orthorhombic WPd$_{3}$ [Fmmm, No. 69] by MACE-MPA-0 (machine-learned potential) -> volume 15.2 Å³ per atom
tetragonal BaMgAu$_{2}$Ga [I-4m2, No. 119] by DFT (PBEsol) -> volume 23.3 Å³ per atom
monoclinic Mg$_{2}$CdHgZn$_{2}$Te$_{6}$ [C2, No. 5] by r2SCAN meta-GGA -> volume 32.5 Å³ per atom
NaCl-type neptunium antimonide by DFT (PBEsol) -> volume 28.7 Å³ per atom [observed: volume = 30.58 Å³/atom (diffraction)]
rhombohedral CoCu$_{6}$ [R-3m, No. 166] by PET-OMat-S (machine-learned potential) -> volume 11.6 Å³ per atom
cubic LaYRhCu [F-43m, No. 216] by r2SCAN meta-GGA -> volume 22.0 Å³ per atom
rhombohedral ordered Mg$_{0.5}$Zn$_{0.5}$S$_{0.5}$Se$_{0.5}$ [R3m, No. 160] by DFT (PBEsol) -> volume 22.5 Å³ per atom
tetragonal BaIr$_{2}$B$_{2}$ [I4/mmm, No. 139] by DFT (PBEsol) -> volume 17.3 Å³ per atom
tetragonal ordered Ba$_{0.5}$Ca$_{0.5}$TiO$_{3}$ [P4mm, No. 99] by DFT (PBEsol) -> volume 12.0 Å³ per atom
orthorhombic PtAuB$_{2}$ [F222, No. 22] by MACE-MPA-0 (machine-learned potential) -> volume 14.1 Å³ per atom
monoclinic Pb$_{2}$HgS$_{2}$I$_{2}$ [C2/m, No. 12] by HSE06 hybrid DFT -> volume 34.1 Å³ per atom
monoclinic ordered CdI$_{1.5}$Br$_{0.5}$ [Pm, No. 6] by r²SCAN+D3(BJ) -> volume 34.6 Å³ per atom
tetragonal Ta$_{5}$VNi$_{2}$ [P-4m2, No. 115] by r2SCAN meta-GGA -> volume 15.7 Å³ per atom
monoclinic Co$_{2}$AgCu$_{2}$Al$_{5}$ [Cm, No. 8] by EAM (force field) (remark: doubtful: it relaxed to a cell whose proportions differ from the given one's by over 8%) -> volume 15.6 Å³ per atom
orthorhombic InGa$_{2}$Sb$_{3}$ [C222$_{1}$, No. 20] by DFT (PBEsol) -> volume 24.1 Å³ per atom
tetragonal Zr$_{3}$Mn$_{2}$Au [P4/mmm, No. 123] by DFT (PBEsol) -> volume 16.8 Å³ per atom
monoclinic BaSrPdAg [C2, No. 5] by HISS -> volume 32.5 Å³ per atom
orthorhombic Ta$_{4}$GaTe$_{2}$Se$_{2}$S$_{4}$ [Imm2, No. 44] by optB88-vdW -> volume 23.5 Å³ per atom
monoclinic mercury(II) cyanamide [C2/m, No. 12] by PET-OMat-S (machine-learned potential) -> volume 14.8 Å³ per atom [observed: HgCN2 (P21/c): volume = 15.25 Å³/atom (diffraction)]
monoclinic Nb$_{4}$WAl [C2/m, No. 12] by r2SCAN meta-GGA -> volume 17.4 Å³ per atom
triclinic NaScAsPO$_{7}$ [P1, No. 1] by DFT (PBEsol) -> volume 12.5 Å³ per atom
cubic Ce$_{2}$SO$_{3}$ [Pn-3m, No. 224] by DFT (PBEsol) -> volume 15.6 Å³ per atom
AgZnCdAlS4 [I-4] by HSE06 hybrid DFT -> volume 21.9 Å³ per atom
cubic Rb$_{2}$LiAlH$_{6}$ [Fm-3m, No. 225] by DFT (PBEsol) -> volume 12.7 Å³ per atom
Ca10N4SeS3 [P1] by r2SCAN meta-GGA -> volume 20.9 Å³ per atom
BaSr5Ti4O14 [Cmmm] by DFT (PBEsol) -> volume 13.0 Å³ per atom
monoclinic Sr$_{6}$SSe$_{3}$Te$_{2}$ [C2/m, No. 12] by SevenNet-0 (machine-learned potential) -> volume 33.0 Å³ per atom
tetragonal LuPb$_{2}$ [I4/mmm, No. 139] by DFT (PBEsol) -> volume 27.2 Å³ per atom [observed: volume = 30.03 Å³/atom (diffraction)]
tetragonal ordered Ta$_{0.25}$Nb$_{0.75}$Sn$_{2}$ [P422, No. 89] by r²SCAN+rVV10 -> volume 22.2 Å³ per atom
tetragonal Ru$_{2}$CoCuAl$_{2}$ [P4/mmm, No. 123] by MACE-MPA-0 (machine-learned potential) -> volume 12.8 Å³ per atom
tetragonal Pt$_{4}$Ni$_{3}$Pd$_{3}$Cu$_{2}$ [I4/mmm, No. 139] by HSE06 hybrid DFT (remark: doubtful) -> volume 13.9 Å³ per atom
hexagonal TiRhGe [P6$_{3}$/mmc, No. 194] by r2SCAN meta-GGA -> volume 14.6 Å³ per atom